Relaxed structures from a DFT study of interstitial P in PbSe (Fm-3m)

They can include metastable forms and reference structures, such as a clean host or a free molecule. Learned potentials proposed many of the starting structures, and made any amorphous part.

A periodic cell (PPb64Se64, atomic moments summing to 0.6 μB), relaxed in r2SCAN+rVV10:
129
Lattice="-12.2813 0 12.2813 0 12.2813 12.2813 -12.2813 12.2813 0" pbc="T T T"
Pb -3.353 6.184 3.02
Se -3.114 3.016 3.067
Se -6.287 6.146 3.067
Se -9.199 9.233 3.061
Se -12.283 12.143 3.071
Pb -9.198 12.247 3.067
Pb -12.262 15.113 3.051
Pb -6.138 0.006 6.136
Se -6.147 3.068 6.138
Pb -3.064 3.08 6.126
Se -9.242 6.142 6.108
Pb -15.345 9.217 6.126
Se -12.283 9.178 6.124
Pb -9.216 9.202 6.135
Se -6.142 9.212 6.133
Pb -3.068 9.184 6.131
Se -15.359 12.272 6.139
Pb -12.284 12.267 6.148
Se -9.21 12.279 6.133
Pb -6.158 6.141 6.15
Se -3.128 6.131 6.18
Se -12.286 15.29 6.18
Pb -9.232 15.339 6.152
Pb -12.233 18.462 6.431
Se -12.263 6.149 9.083
Pb -9.205 0.009 9.21
Se -9.212 3.078 9.202
Pb -6.137 3.07 9.205
Pb -9.181 6.148 9.194
Se -6.128 6.146 9.195
Pb -3.086 6.143 9.219
Pb -18.418 9.225 9.204
Se -15.351 9.21 9.198
Pb -12.275 9.23 9.184
Se -9.205 9.223 9.2
Pb -6.136 9.223 9.204
Se -3.065 9.213 9.203
Se -18.419 12.288 9.205
Pb -15.351 12.289 9.2
Se -12.279 12.289 9.199
Pb -9.207 12.283 9.213
Se -6.139 12.286 9.206
Pb -12.282 15.331 9.221
Se -15.353 15.352 9.21
Se -9.21 15.362 9.208
Se -12.279 18.427 9.358
Pb -12.327 6.087 12.061
Se -9.114 6.155 12.2
Se -12.277 9.297 12.205
Se -12.278 3.112 12.292
Pb -9.199 3.103 12.272
Se -15.311 6.145 12.297
Pb -6.115 6.151 12.257
Pb -21.476 9.232 12.27
Se -18.412 9.22 12.272
Pb -15.329 9.231 12.263
Pb -9.206 9.204 12.282
Se -6.132 9.226 12.272
Se -21.487 12.301 12.275
Pb -18.42 12.293 12.274
Se -15.348 12.292 12.276
Pb -12.275 12.295 12.269
Se -9.196 12.298 12.268
Pb -6.141 12.285 12.277
Se -3.06 12.284 12.271
Pb -3.081 15.342 12.295
Se -18.412 15.361 12.278
Pb -15.337 15.367 12.276
Se -12.273 15.396 12.283
Pb -9.214 15.353 12.287
Se -6.138 15.366 12.274
Se -15.302 18.428 12.293
Pb -12.268 18.422 12.34
Se -9.173 18.439 12.254
Pb -15.342 21.487 12.28
Se -12.274 21.525 12.264
Pb -12.278 24.535 12.265
P -11.546 6.76 14.616
Pb -18.436 9.229 15.342
Se -15.35 9.175 15.337
Pb -12.271 9.325 15.314
Se -9.15 9.281 15.342
Se -18.412 12.288 15.346
Pb -15.333 12.29 15.344
Pb -9.203 12.285 15.347
Se -6.135 12.287 15.347
Pb -3.082 12.268 15.347
Se -12.263 12.413 15.325
Pb -18.392 15.341 15.35
Se -15.364 15.329 15.349
Pb -6.155 15.334 15.35
Se -21.508 15.369 15.345
Pb -12.278 15.354 15.347
Se -9.216 15.386 15.344
Se -18.272 18.43 15.326
Pb -9.266 18.416 15.345
Pb -12.276 21.45 15.345
Pb -18.4 21.502 15.345
Se -15.338 21.466 15.343
Pb -21.278 18.348 15.389
Pb -15.311 18.419 15.352
Se -12.278 18.421 15.356
Se -12.858 5.606 15.936
Se -12.278 9.161 18.406
Pb -9.201 9.225 18.4
Pb -18.419 12.281 18.419
Se -15.35 12.268 18.413
Pb -12.28 12.283 18.398
Se -9.215 12.287 18.418
Pb -15.362 15.333 18.424
Se -12.286 15.322 18.431
Se -18.429 15.354 18.417
Pb -9.213 15.362 18.409
Se -21.529 18.422 18.398
Pb -18.4 18.423 18.42
Se -15.377 18.411 18.433
Pb -12.292 18.415 18.378
Se -18.418 21.489 18.417
Pb -12.271 9.232 21.498
Pb -15.353 12.283 21.481
Se -12.279 12.287 21.477
Pb -18.42 15.348 21.487
Pb -12.283 15.335 21.463
Se -15.351 15.355 21.492
Pb -21.468 18.429 21.518
Se -18.413 18.428 21.479
Pb -15.36 18.424 21.46
Se -21.489 21.5 21.481
Pb -18.448 18.431 24.54

A periodic cell (PPb64Se64, atomic moments summing to 0.6 μB), relaxed in r2SCAN+rVV10:
129
Lattice="-12.2813 0 12.2813 0 12.2813 12.2813 -12.2813 12.2813 0" pbc="T T T"
Se -6.137 6.141 2.906
Pb -3.07 0.014 3.082
Se -3.08 3.081 3.077
Pb -12.283 9.225 3.074
Se -9.213 9.204 3.073
Se -12.284 12.285 3.076
Pb -12.291 15.349 3.084
Pb -6.215 6.104 5.831
Se -6.149 3.129 6.149
Se -2.999 6.165 6.072
Pb -15.342 9.243 6.135
Se -12.273 9.221 6.143
Pb -9.192 9.234 6.129
Se -6.138 9.281 6.088
Se -15.354 12.31 6.146
Pb -12.29 12.296 6.144
Pb -9.229 3.067 6.17
Pb -3.082 3.118 6.156
Se -9.179 6.145 6.173
Pb -3.078 9.209 6.151
Pb -18.427 12.287 6.16
Se -9.214 12.289 6.154
Se -12.285 15.362 6.154
Se -5.51 6.673 8.581
Pb -9.216 0.002 9.217
Se -9.27 3 9.231
Se -12.403 6.14 9.229
Pb -9.399 6.21 9.186
Pb -18.415 9.208 9.205
Pb -12.299 9.234 9.209
Se -9.19 9.185 9.216
Se -15.33 9.251 9.207
Se -3.017 9.282 9.211
Pb -6.15 9.439 9.222
Se -18.439 12.139 9.231
Pb -15.368 12.285 9.218
Se -12.288 12.282 9.217
Pb -9.219 12.318 9.212
Se -6.133 12.41 9.206
Pb -18.439 15.239 9.232
Pb -12.264 15.34 9.227
Se -9.223 15.325 9.227
Se -15.357 15.409 9.223
Se -12.115 18.421 9.21
Pb -15.043 18.384 9.289
P -6.832 5.542 9.902
Se -15.381 6.147 12.247
Pb -12.279 0.008 12.289
Pb -15.362 3.089 12.285
Se -12.297 3.064 12.296
Pb -9.216 3.079 12.289
Pb -12.302 6.142 12.304
Pb -21.483 9.219 12.274
Se -18.425 9.174 12.27
Pb -15.357 9.21 12.279
Se -12.287 9.208 12.283
Pb -9.215 9.194 12.286
Se -6.143 9.181 12.263
Pb -3.057 9.233 12.266
Se -21.507 12.263 12.299
Pb -18.426 12.281 12.287
Se -15.357 12.282 12.281
Pb -12.281 12.281 12.289
Se -9.218 12.262 12.292
Pb -6.14 12.315 12.29
Se -3.081 12.29 12.287
Se -18.438 15.281 12.344
Pb -15.379 15.346 12.302
Se -12.297 15.348 12.295
Pb -9.224 15.341 12.297
Se -6.153 15.323 12.297
Se -15.382 18.427 12.255
Pb -12.247 18.424 12.306
Se -9.24 18.405 12.312
Se -12.281 21.485 12.287
Se -9.288 6.123 12.36
Pb -18.396 18.484 12.471
Pb -15.333 6.153 15.341
Pb -18.421 9.241 15.333
Se -15.349 9.225 15.348
Pb -6.154 15.341 15.337
Pb -9.234 18.425 15.318
Se -15.352 21.502 15.347
Se -12.285 6.144 15.359
Pb -9.232 6.144 15.374
Pb -12.282 9.224 15.354
Se -9.21 9.208 15.359
Pb -6.136 9.233 15.37
Pb -21.497 12.29 15.352
Se -18.425 12.282 15.354
Pb -15.352 12.286 15.362
Se -12.285 12.283 15.357
Pb -9.217 12.283 15.354
Se -6.144 12.282 15.362
Se -21.504 15.346 15.371
Pb -12.29 15.349 15.364
Se -9.221 15.348 15.371
Pb -18.433 15.352 15.375
Se -15.358 15.366 15.361
Pb -15.345 18.433 15.38
Se -12.286 18.425 15.359
Se -18.436 18.42 15.474
Pb -12.269 6.154 18.406
Se -12.275 9.225 18.422
Pb -18.423 12.298 18.407
Se -15.344 12.304 18.418
Pb -12.289 12.286 18.424
Se -9.208 12.282 18.43
Pb -21.492 15.372 18.434
Se -18.424 15.391 18.433
Pb -15.363 15.356 18.437
Se -12.288 15.366 18.432
Pb -18.409 18.436 18.45
Se -15.322 18.447 18.396
Pb -12.306 18.434 18.418
Pb -21.487 21.493 18.429
Se -18.416 21.533 18.402
Se -21.454 18.427 18.454
Pb -12.261 9.24 21.492
Pb -15.336 12.299 21.495
Se -12.281 12.282 21.498
Pb -18.426 15.395 21.499
Se -15.36 15.392 21.498
Pb -12.303 15.354 21.506
Pb -21.421 18.433 21.496
Se -18.406 18.411 21.478
Pb -15.377 18.436 21.481
Se -21.479 21.456 21.498
Pb -18.425 18.431 24.493

A periodic cell (PPb64Se64, atomic moments summing to 0.6 μB), relaxed in r2SCAN+rVV10:
129
Lattice="-12.2813 0 12.2813 0 12.2813 12.2813 -12.2813 12.2813 0" pbc="T T T"
Se -9.21 9.228 2.906
Pb -3.07 0.028 3.07
Pb -6.139 3.086 3.071
Se -3.069 3.091 3.07
Se -6.137 6.149 3.063
Se -12.282 12.302 3.072
Pb -9.268 9.261 5.829
Pb -6.143 0.013 6.145
Se -6.13 3.067 6.131
Pb -3.069 3.087 6.14
Se -9.21 6.087 6.091
Se -3.062 6.149 6.137
Pb -6.146 6.159 6.148
Se -6.081 9.205 6.084
Se -9.219 12.237 6.137
Se -15.353 12.287 6.138
Pb -6.149 12.253 6.15
Se -12.274 15.367 6.136
Se -12.248 9.221 6.158
Pb -12.289 12.311 6.153
Pb -9.212 15.348 6.158
Se -8.594 8.729 8.593
Pb -12.509 9.146 9.14
Se -9.2 2.964 9.201
Pb -9.215 5.949 9.213
Se -6.091 6.09 9.21
Se -12.269 6.18 9.203
Se -15.494 9.225 9.225
Se -2.905 9.228 9.209
Se -6.134 12.241 9.221
Se -18.429 12.258 9.21
Pb -15.375 12.303 9.213
Se -12.341 12.369 9.21
Pb -6.158 15.349 9.213
Pb -18.406 15.35 9.209
Se -15.351 15.366 9.21
Pb -12.281 15.364 9.207
Se -9.226 15.454 9.225
Pb -15.327 18.411 9.208
Pb -9.204 18.409 9.207
Se -12.268 18.472 9.21
Pb -5.829 9.261 9.268
Pb -9.263 12.335 9.266
P -9.967 9.754 9.967
Pb -12.283 0.035 12.284
Pb -15.346 3.095 12.281
Se -12.28 3.109 12.279
Pb -18.427 6.16 12.275
Se -15.351 6.163 12.277
Pb -12.28 6.194 12.278
Se -9.204 6.182 12.269
Se -18.458 9.225 12.253
Pb -15.363 9.233 12.301
Se -6.162 9.223 12.251
Se -21.493 12.323 12.284
Pb -18.427 12.285 12.274
Se -15.356 12.31 12.284
Pb -12.281 12.284 12.278
Pb -6.153 12.311 12.29
Se -3.072 12.303 12.283
Se -9.209 12.371 12.343
Pb -21.485 15.333 12.288
Se -18.424 15.362 12.282
Pb -15.343 15.369 12.28
Se -12.289 15.385 12.288
Pb -9.208 15.364 12.281
Se -6.137 15.369 12.276
Pb -18.403 18.413 12.261
Pb -12.271 18.436 12.269
Se -15.345 18.45 12.281
Se -9.212 18.473 12.27
Pb -15.31 21.514 12.301
Se -12.307 21.525 12.304
Se -12.363 9.248 12.36
Pb -9.14 9.147 12.509
Pb -12.281 3.095 15.346
Se -12.277 6.162 15.35
Pb -18.402 9.223 15.335
Pb -21.498 12.312 15.337
Pb -12.28 15.369 15.342
Se -18.419 18.434 15.346
Pb -15.349 18.433 15.35
Se -12.28 18.449 15.345
Pb -9.209 18.409 15.328
Pb -12.302 21.514 15.309
Pb -15.35 6.154 15.35
Se -15.359 9.23 15.359
Pb -12.303 9.234 15.36
Se -18.423 12.293 15.352
Pb -15.355 12.308 15.354
Se -12.284 12.309 15.355
Pb -9.214 12.305 15.374
Se -6.138 12.288 15.355
Se -21.492 15.365 15.355
Pb -18.419 15.359 15.352
Se -15.351 15.37 15.351
Se -9.21 15.366 15.352
Pb -21.488 18.412 15.377
Pb -18.409 21.503 15.379
Se -15.355 21.512 15.355
Se -9.225 9.223 15.488
Pb -12.274 6.161 18.427
Pb -15.333 9.224 18.402
Se -15.35 12.292 18.423
Pb -12.275 12.285 18.425
Se -9.207 12.255 18.428
Se -18.421 15.343 18.422
Pb -9.208 15.349 18.407
Pb -15.351 15.36 18.42
Se -12.28 15.36 18.424
Se -21.487 18.394 18.408
Pb -18.414 18.407 18.414
Se -15.345 18.433 18.42
Pb -12.262 18.413 18.402
Se -18.395 21.488 18.396
Pb -15.379 21.503 18.41
Se -12.249 9.222 18.454
Pb -21.476 21.488 18.462
Pb -15.337 12.313 21.497
Se -12.282 12.321 21.493
Pb -12.286 15.332 21.485
Se -15.355 15.366 21.492
Se -18.408 18.397 21.488
Pb -15.377 18.413 21.488
Pb -24.49 21.503 21.495
Se -21.482 21.492 21.479
Pb -18.462 21.487 21.477
Pb -21.493 24.535 21.491
Pb -21.497 21.501 24.489

A periodic cell (PPb27Se27, charge +2, atomic moments summing to 0.6 μB), relaxed in r2SCAN+rVV10 with forces of up to 0.16 eV/Å left:
55
Lattice="9.2109 0 -9.2109 0 9.2109 -9.2109 9.2109 9.2109 0" pbc="T T T"
Se 15.424 15.398 -15.485
Pb 9.215 6.188 -15.369
Pb 12.211 9.259 -15.378
Se 9.239 9.271 -15.265
Se 12.319 12.339 -15.279
Pb 14.861 14.933 -12.744
Se 9.19 6.126 -12.3
Pb 12.249 6.157 -12.265
Pb 9.268 9.376 -12.305
Pb 12.14 12.243 -12.282
Pb 18.379 12.261 -12.287
Se 6.138 9.135 -12.238
Se 12.296 9.241 -12.21
Se 15.373 12.179 -12.228
Se 9.194 12.336 -12.206
Se 12.111 15.398 -12.174
P 7.236 7.128 -11.117
Pb 9.172 0.057 -9.208
Pb 12.217 3.089 -9.213
Se 6.068 6.119 -9.198
Pb 2.995 6.188 -9.164
Se 15.404 9.236 -9.189
Pb 12.234 9.298 -9.187
Se 6.177 12.331 -9.193
Pb 9.205 12.333 -9.177
Se 12.319 12.346 -9.157
Pb 15.301 12.253 -9.219
Se 9.206 15.441 -9.169
Se 9.238 3.175 -9.144
Se 12.297 6.2 -9.142
Se 3.12 9.273 -9.145
Se 9.29 9.347 -9.095
Pb 6.074 9.38 -9.111
Pb 9.364 6.187 -9.019
Pb 9.167 3.088 -6.157
Pb 12.203 6.184 -6.18
Pb 15.301 9.247 -6.212
Pb 6.1 12.251 -6.241
Pb 12.225 12.311 -6.156
Se 6.167 3.104 -6.102
Pb 6.113 6.15 -6.128
Se 3.099 6.181 -6.073
Se 9.246 6.199 -6.077
Se 6.175 9.242 -6.094
Se 12.322 9.243 -6.063
Pb 9.196 9.296 -6.144
Se 9.227 12.346 -6.062
Pb 6.063 3.059 -3.114
Se 6.07 6.081 -3.102
Pb 6.061 9.172 -3.11
Pb 12.167 9.254 -3.08
Se 3.075 3.108 -3.006
Pb 9.108 6.18 -3.023
Se 9.198 9.239 -2.981
Pb 6.14 6.174 -0.061

A periodic cell (PPb27Se27, charge -1), relaxed in r2SCAN+rVV10:
55
Lattice="9.2109 0 -9.2109 0 9.2109 -9.2109 9.2109 9.2109 0" pbc="T T T"
P 12.945 11.661 -16.031
Pb 12.179 9.137 -15.365
Se 9.2 9.234 -15.301
Se 15.379 15.377 -15.331
Se 11.633 12.843 -14.707
Se 6.163 9.194 -12.276
Pb 9.158 9.219 -12.295
Se 15.322 12.274 -12.31
Pb 15.279 15.352 -12.323
Se 9.224 6.154 -12.219
Se 12.308 9.187 -12.245
Se 9.163 12.294 -12.168
Se 12.294 15.377 -12.181
Pb 12.291 12.224 -12.004
Pb 6.111 9.214 -9.257
Se 6.258 12.258 -9.277
Se 6.211 6.143 -9.217
Pb 9.188 6.143 -9.213
Se 12.337 6.151 -9.208
Se 3.143 9.122 -9.248
Se 9.275 9.193 -9.17
Pb 12.269 9.224 -9.228
Se 15.42 9.19 -9.218
Pb 9.193 12.286 -9.224
Pb 15.348 12.288 -9.241
Pb 12.258 15.366 -9.232
Se 9.29 3.067 -9.117
Se 12.381 12.252 -9.086
Se 9.256 15.368 -9.148
Pb 12.313 6.344 -6.261
Pb 8.919 3.038 -6.181
Se 6.015 3.071 -6.17
Pb 6.106 6.172 -6.191
Se 6.235 9.16 -6.151
Pb 9.18 9.207 -6.167
Pb 15.296 9.236 -6.205
Pb 6.279 12.325 -6.159
Pb 9.196 15.349 -6.152
Pb 3.034 3.1 -6.116
Se 3.094 6.095 -6.093
Se 9.191 6.22 -6.077
Se 12.325 9.257 -6.115
Se 9.298 12.313 -6.051
Se 3.056 3.047 -3.162
Pb 6.097 9.21 -3.154
Pb 6.107 3.067 -3.094
Pb 3.018 6.12 -3.134
Se 6.161 6.145 -3.06
Pb 9.184 6.134 -3.109
Pb 12.23 9.194 -3.093
Pb 9.199 12.282 -3.096
Se 9.213 9.205 -3.006
Pb 3.048 3.104 -0.152
Pb 6.133 6.138 -0.064
Pb 9.202 9.212 -0.029

A periodic cell (PPb27Se27, charge +3), relaxed in HSE06:
55
Lattice="9.2109 0 -9.2109 0 9.2109 -9.2109 9.2109 9.2109 0" pbc="T T T"
Se 9.147 9.235 -15.431
Se 15.272 15.327 -15.412
Pb 9.153 6.227 -15.349
Pb 6.151 9.233 -15.324
Pb 15.49 12.368 -15.204
Pb 12.236 15.36 -15.208
Pb 12.219 9.107 -15.117
Se 12.011 12.355 -15.059
Pb 18.215 12.345 -12.475
Se 9.123 6.185 -12.355
Pb 12.254 6.304 -12.386
Se 9.109 12.342 -12.371
Pb 6.133 6.23 -12.327
Se 6.045 9.236 -12.327
Pb 9.157 9.252 -12.32
Se 12.17 9.261 -12.257
Se 15.242 12.319 -12.327
Se 12.19 15.423 -12.285
Pb 3.057 9.184 -12.239
Pb 12.219 12.34 -12.223
P 11.622 3.619 -9.858
Se 6.423 12.357 -9.457
Se 9.457 3.224 -9.364
Se 12.152 5.717 -9.328
Se 6.113 6.132 -9.274
Se 2.942 8.997 -9.314
Pb 6.364 9.111 -9.262
Se 15.299 9.204 -9.267
Se 9.22 9.261 -9.305
Pb 9.256 12.347 -9.26
Se 9.191 15.429 -9.287
Pb 9.093 6.307 -9.23
Pb 15.32 12.264 -9.17
Pb 6.269 15.357 -9.244
Pb 9.232 18.398 -9.213
Pb 3.122 6.152 -9.141
Pb 12.38 9.279 -9.093
Se 12.43 12.167 -9.056
Pb 4.03 11.408 -8.239
Se 6.036 3.072 -6.221
Se 2.987 6.131 -6.151
Se 9.139 6.187 -6.219
Se 6.046 9.199 -6.218
Se 12.205 9.206 -6.176
Se 9.147 12.318 -6.233
Pb 12.305 12.262 -6.16
Pb 9.135 3.143 -6.103
Pb 6.154 6.21 -6.112
Pb 9.194 9.223 -6.109
Pb 6.166 3.141 -3.124
Se 6.047 6.186 -3.125
Pb 9.151 6.233 -3.116
Pb 6.16 9.22 -3.073
Se 9.123 9.261 -3.143
Se 2.901 3.225 -2.813

A periodic cell (PPb27Se27, charge +2, net moment 1 μB), relaxed in HSE06:
55
Lattice="9.2109 0 -9.2109 0 9.2109 -9.2109 9.2109 9.2109 0" pbc="T T T"
P 13.023 11.502 -16.076
Pb 18.336 15.356 -15.402
Se 9.293 9.26 -15.346
Se 15.303 15.305 -15.303
Se 11.87 12.866 -14.894
Se 12.319 9.261 -12.352
Se 9.259 6.145 -12.277
Pb 6.114 6.158 -12.259
Pb 12.262 6.154 -12.265
Pb 9.162 9.204 -12.276
Se 9.242 12.294 -12.269
Se 15.361 12.282 -12.252
Se 12.31 15.362 -12.252
Se 6.161 9.223 -12.243
Pb 6.197 12.282 -12.21
Pb 12.259 18.373 -12.231
Pb 12.321 12.267 -12.012
Pb 9.122 6.15 -9.268
Pb 12.221 9.202 -9.27
Pb 9.114 12.269 -9.291
Pb 12.222 15.38 -9.305
Se 9.217 3.066 -9.189
Se 6.141 6.124 -9.162
Se 3.062 9.151 -9.241
Pb 6.094 9.197 -9.216
Se 9.222 9.214 -9.198
Se 6.153 12.273 -9.18
Pb 15.307 12.263 -9.184
Se 9.221 15.343 -9.184
Se 12.289 6.064 -9.136
Se 15.33 9.215 -9.147
Se 12.293 12.241 -9.095
Pb 8.965 3.062 -6.208
Pb 12.296 6.495 -6.241
Pb 9.128 9.163 -6.165
Se 12.35 9.402 -6.183
Pb 6.142 0.013 -6.13
Pb 3.06 3.136 -6.129
Se 6.062 3.059 -6.106
Se 3.071 6.131 -6.09
Pb 6.184 6.178 -6.148
Se 9.231 6.165 -6.123
Pb 2.946 8.979 -6.086
Se 6.207 9.173 -6.095
Se 9.293 12.296 -6.129
Pb 6.39 12.311 -6.028
Se 3.1 3.079 -3.124
Pb 9.177 6.126 -3.11
Pb 6.162 9.181 -3.065
Se 9.249 9.232 -3.067
Pb 9.201 12.284 -3.083
Se 6.164 6.136 -3.029
Pb 2.934 3.069 -0.241
Pb 9.14 9.173 -0.069
Pb 6.112 6.13 -0.028

A periodic cell (PPb27Se27, charge +1), relaxed in HSE06:
55
Lattice="9.2109 0 -9.2109 0 9.2109 -9.2109 9.2109 9.2109 0" pbc="T T T"
P 12.969 11.504 -16.044
Pb 18.323 15.325 -15.398
Pb 12.142 9.015 -15.253
Pb 6.152 9.209 -15.346
Se 9.29 9.255 -15.334
Se 15.305 15.341 -15.315
Se 11.843 12.907 -14.836
Pb 12.241 6.117 -12.282
Se 9.246 6.159 -12.265
Se 6.155 9.218 -12.254
Pb 9.154 9.206 -12.266
Se 12.311 9.249 -12.346
Se 15.325 12.284 -12.259
Pb 18.386 12.279 -12.285
Pb 15.296 15.342 -12.283
Pb 6.167 12.27 -12.246
Se 9.193 12.306 -12.229
Se 12.296 15.375 -12.236
Pb 12.253 18.365 -12.243
Pb 12.297 12.253 -12.012
Pb 9.136 6.13 -9.26
Se 3.099 9.165 -9.298
Pb 12.241 9.194 -9.259
Pb 9.127 12.261 -9.268
Pb 12.227 15.367 -9.298
Se 9.249 3.072 -9.165
Se 6.16 6.132 -9.177
Pb 6.108 9.188 -9.215
Se 9.241 9.212 -9.196
Se 15.365 9.205 -9.175
Se 6.182 12.271 -9.199
Pb 15.31 12.251 -9.19
Se 9.23 15.352 -9.174
Se 12.304 6.097 -9.142
Se 12.326 12.27 -9.095
Pb 12.282 6.491 -6.255
Pb 8.989 3.068 -6.186
Pb 6.169 6.16 -6.164
Pb 9.155 9.172 -6.158
Se 12.395 9.411 -6.229
Pb 3.038 3.15 -6.11
Se 6.07 3.09 -6.117
Se 3.093 6.156 -6.106
Se 9.225 6.191 -6.111
Se 6.262 9.181 -6.119
Pb 6.328 12.252 -6.084
Se 9.316 12.287 -6.092
Se 3.05 3.061 -3.159
Pb 9.161 6.118 -3.104
Pb 6.163 9.19 -3.078
Se 6.154 6.144 -3.033
Se 9.226 9.237 -3.044
Pb 2.984 3.022 -0.209
Pb 9.17 9.189 -0.058
Pb 6.112 6.124 -0.036

A periodic cell (PPb27Se27, net moment 1 μB), relaxed in HSE06:
55
Lattice="9.2109 0 -9.2109 0 9.2109 -9.2109 9.2109 9.2109 0" pbc="T T T"
P 12.971 11.574 -16.051
Pb 18.361 15.334 -15.388
Pb 12.162 9.061 -15.285
Se 9.252 9.236 -15.321
Se 15.329 15.355 -15.323
Se 11.762 12.881 -14.791
Se 6.157 9.203 -12.26
Pb 9.159 9.204 -12.276
Se 12.306 9.22 -12.296
Pb 6.15 12.269 -12.262
Se 15.317 12.277 -12.281
Pb 15.28 15.341 -12.301
Pb 12.248 18.384 -12.262
Se 9.231 6.158 -12.245
Se 9.174 12.301 -12.212
Se 12.288 15.379 -12.207
Pb 12.293 12.238 -12.016
Se 3.114 9.154 -9.279
Pb 12.237 15.376 -9.27
Se 6.179 6.137 -9.194
Pb 9.155 6.133 -9.24
Se 12.317 6.12 -9.164
Pb 6.11 9.199 -9.227
Se 9.249 9.203 -9.189
Pb 12.257 9.211 -9.233
Se 15.385 9.197 -9.193
Se 6.215 12.265 -9.238
Pb 9.153 12.268 -9.249
Pb 15.329 12.263 -9.207
Se 9.237 15.361 -9.167
Se 9.264 3.071 -9.149
Se 12.348 12.269 -9.103
Pb 12.289 6.438 -6.257
Pb 8.973 3.05 -6.179
Pb 6.139 6.165 -6.176
Pb 9.168 9.187 -6.16
Pb 15.334 9.216 -6.158
Se 12.368 9.348 -6.179
Pb 3.051 3.13 -6.121
Se 6.062 3.085 -6.141
Se 3.084 6.132 -6.094
Se 9.201 6.196 -6.095
Se 6.252 9.173 -6.131
Pb 6.308 12.278 -6.106
Se 9.319 12.291 -6.081
Se 3.042 3.056 -3.164
Pb 3.022 6.118 -3.102
Pb 9.168 6.123 -3.111
Pb 6.136 9.195 -3.102
Pb 9.192 12.273 -3.088
Se 6.156 6.145 -3.043
Se 9.217 9.222 -3.029
Pb 3.008 3.054 -0.186
Pb 6.116 6.127 -0.045
Pb 9.187 9.199 -0.04

A periodic cell (PPb27Se27, charge -1), relaxed in HSE06:
55
Lattice="9.2109 0 -9.2109 0 9.2109 -9.2109 9.2109 9.2109 0" pbc="T T T"
P 12.954 12.909 -16.036
Se 15.447 15.404 -15.357
Pb 18.381 15.358 -15.383
Se 9.199 9.14 -15.286
Se 11.634 11.729 -14.719
Pb 15.305 15.347 -12.368
Pb 12.228 6.154 -12.306
Se 6.165 9.205 -12.263
Pb 9.181 9.212 -12.323
Pb 15.28 9.204 -12.324
Se 15.328 12.289 -12.307
Se 9.216 6.151 -12.213
Se 12.295 9.187 -12.179
Se 9.166 12.272 -12.169
Se 12.313 15.374 -12.249
Pb 12.296 12.331 -12.011
Pb 6.131 9.202 -9.276
Se 6.257 12.312 -9.274
Pb 9.19 6.134 -9.246
Se 6.212 6.168 -9.214
Se 12.361 6.232 -9.245
Se 3.133 9.21 -9.189
Pb 12.254 9.186 -9.24
Se 15.428 9.214 -9.212
Pb 18.394 9.202 -9.214
Pb 9.181 12.271 -9.235
Pb 15.339 12.269 -9.241
Pb 12.258 15.338 -9.236
Se 9.277 15.38 -9.171
Se 9.288 3.085 -9.11
Se 9.261 9.202 -9.145
Se 12.384 12.323 -9.09
Pb 3.107 9.003 -6.255
Se 6.016 3.073 -6.167
Pb 8.918 3.099 -6.179
Pb 6.079 6.112 -6.211
Pb 12.165 6.21 -6.172
Pb 15.32 9.171 -6.191
Pb 6.276 12.236 -6.17
Se 3.11 6.101 -6.118
Se 9.188 6.129 -6.084
Se 6.18 9.181 -6.115
Pb 9.194 9.211 -6.149
Se 12.32 9.259 -6.077
Pb 12.243 12.242 -6.113
Se 9.304 12.261 -6.045
Se 3.062 3.096 -3.157
Pb 6.109 3.067 -3.09
Pb 9.152 6.127 -3.089
Se 6.166 6.159 -3.059
Pb 12.231 9.225 -3.136
Pb 9.202 12.276 -3.103
Se 9.229 9.202 -3.006
Pb 3.037 3.031 -0.143
Pb 6.107 6.134 -0.05

A periodic cell (PPb27Se27, charge -3), relaxed in HSE06:
55
Lattice="9.2109 0 -9.2109 0 9.2109 -9.2109 9.2109 9.2109 0" pbc="T T T"
Se 12.058 12.125 -15.592
Se 15.59 15.561 -15.615
Se 9.237 9.189 -15.359
Pb 12.286 9.241 -15.352
Pb 15.396 12.444 -15.379
P 13.812 13.851 -13.786
Se 9.263 6.093 -12.294
Se 6.11 9.207 -12.313
Pb 9.22 9.205 -12.295
Pb 15.356 9.229 -12.282
Se 12.253 9.265 -12.261
Se 9.107 12.228 -12.289
Pb 6.208 6.101 -12.223
Pb 12.221 12.43 -12.212
Se 15.596 12.106 -12.057
Se 12.007 15.563 -12.035
Se 12.277 6.106 -9.268
Se 6.133 12.234 -9.311
Pb 6.165 3.038 -9.177
Se 9.209 3.005 -9.21
Se 6.125 6.1 -9.173
Pb 9.218 6.106 -9.206
Se 3.065 9.19 -9.191
Pb 6.127 9.211 -9.203
Se 9.208 9.17 -9.214
Pb 12.294 9.206 -9.215
Se 15.352 9.186 -9.241
Pb 9.211 12.253 -9.201
Se 9.203 15.298 -9.212
Pb 9.212 18.395 -9.21
Pb 3.049 6.149 -9.148
Se 12.285 12.236 -9.104
Pb 9.182 3.043 -6.161
Pb 0.064 6.146 -6.162
Pb 12.252 6.103 -6.176
Se 6.165 9.261 -6.171
Pb 6.134 0.044 -6.139
Pb 3.095 3.084 -6.117
Se 6.142 3.094 -6.145
Se 3.088 6.149 -6.126
Se 9.164 6.106 -6.141
Pb 6.13 6.165 -6.124
Pb 9.208 9.21 -6.127
Se 12.305 9.229 -6.121
Se 9.318 12.235 -6.141
Pb 3.078 0.038 -3.074
Se 3.079 3.092 -3.08
Pb 6.127 3.077 -3.085
Se 6.105 6.131 -3.11
Pb 3.089 6.162 -3.086
Se 9.181 9.183 -3.069
Pb 0.045 3.035 -3.048
Pb 9.141 6.145 -3.047
Pb 6.163 6.146 -0.068
Pb 3.052 3.038 -0.038
